First-principles data

Q: What does r2SCAN+rVV10 give for PbGa2I6 (R3)?
A: The cell volume per atom is 40.4 Å3/atom.

Q: What does r2SCAN+U give for Ba2FeV2O9H (P2_1/m)?
A: The cell volume per atom is 13.7 Å3/atom.
In the lab, Ba2FeV2O9H (P21/m) shows a volume of 13.64 Å³/atom (293 K, diffraction).

Task: estimate the r²SCAN result for Mg2Co3MnS8 (R-3m).
Answer: cell volume per atom 17.3 Å3/atom

Q: What does r²SCAN give for Sm6TcO12 (R-3)?
A: The cell volume per atom is 14.4 Å3/atom.